Simulation summary

rhombohedral MgCdSSe (space group R3m, No. 160), +2.25% uniaxial strain along [11-20]; GGA-PBEsol; cell volume per atom 25.5 Å3/atom
hexagonal PI3 (space group P6_3, No. 173); PET-OMat-S+D3(BJ) (machine-learned potential); cell volume per atom 38.6 Å3/atom
monoclinic GeSiCSn (space group Cm, No. 8); LDA; cell volume per atom 18.1 Å3/atom
cubic V (space group Im-3m, No. 229); r²SCAN; cell volume per atom 13.3 Å3/atom [lab value: volume = 13.83 Å³/atom (diffraction)]
MnNi (space group Amm2), +1% uniaxial strain along [010]; GGA-PBEsol; cell volume per atom 10.8 Å3/atom [lab value: unstrained MnNi (P4/mmm): volume = 11.89 Å³/atom (diffraction)]
hexagonal ScB2N3 (space group P6_3/mmc, No. 194); rev-vdW-DF2; cell volume per atom 11.3 Å3/atom
tetragonal MoFeCuZn (space group P4mm, No. 99); GGA-PBEsol; cell volume per atom 12.9 Å3/atom
Laves phase KBi2; r²SCAN; cell volume per atom 36.2 Å3/atom
MgZn5Se3Te3 (space group P3m1); PET-OMAD-S+D3(BJ) (machine-learned potential); cell volume per atom 25.0 Å3/atom
cubic HfTa3C4 (space group Pm-3m, No. 221), +2% biaxial strain in the (111) plane; RPBE; cell volume per atom 12.0 Å3/atom
tetragonal Ca2BiNbO6 (space group P4/mmm, No. 123); BLYP; cell volume per atom 15.9 Å3/atom
L12 Pd3Fe, -1.2% biaxial strain in the (001) plane; MEAM (force field); cell volume per atom 14.1 Å3/atom
ZnS (space group P3m1), -2.4% biaxial strain in the (0001) plane; Stillinger-Weber (force field); cell volume per atom 19.4 Å3/atom [lab value: unstrained ZnS (16-layer polytype, P63mc): volume = 19.78 Å³/atom (diffraction)]
orthorhombic BiSbN2Cl2 (space group Cmmm, No. 65); SevenNet-l3i5 (machine-learned potential); cell volume per atom 19.5 Å3/atom
rhombohedral AgAuCd2Sb2 (space group R3m, No. 160); PET-OMat-S (machine-learned potential) (remark: doubtful: it relaxed to a cell whose proportions differ from the given one's by over 8%); cell volume per atom 24.9 Å3/atom
plattnerite (PbO2); PET-OMat-S (machine-learned potential); cell volume per atom 14.8 Å3/atom [lab value: volume = 13.88 Å³/atom (diffraction)]
rhombohedral MnNiTe2 (space group R3m, No. 160); rev-vdW-DF2; cell volume per atom 23.1 Å3/atom
orthorhombic CrB; PET-OMat-S (machine-learned potential); cell volume per atom 8.3 Å3/atom [lab value: volume = 8.55 Å³/atom (diffraction)]
trigonal InGa2P3 (space group P3m1, No. 156); GGA-PBEsol; cell volume per atom 21.9 Å3/atom
CaHBr (space group P63/mmc); SCAN; cell volume per atom 19.0 Å3/atom [lab value: CaHBr (P4/nmm): volume = 19.62 Å³/atom (diffraction)]
Zr3NbC4 (space group R-3m); PET-OMat-S (machine-learned potential); cell volume per atom 12.6 Å3/atom
trigonal AgInAu2Sn (space group P3m1, No. 156), at 2 GPa; SevenNet-0 (machine-learned potential); cell volume per atom 21.9 Å3/atom
rhombohedral In3AlP2As2 (space group R3m, No. 160); PET-MAD-S 1.6 (machine-learned potential); cell volume per atom 25.7 Å3/atom
MoCo2NiSi8 (space group R3m); GGA-PBE; cell volume per atom 13.7 Å3/atom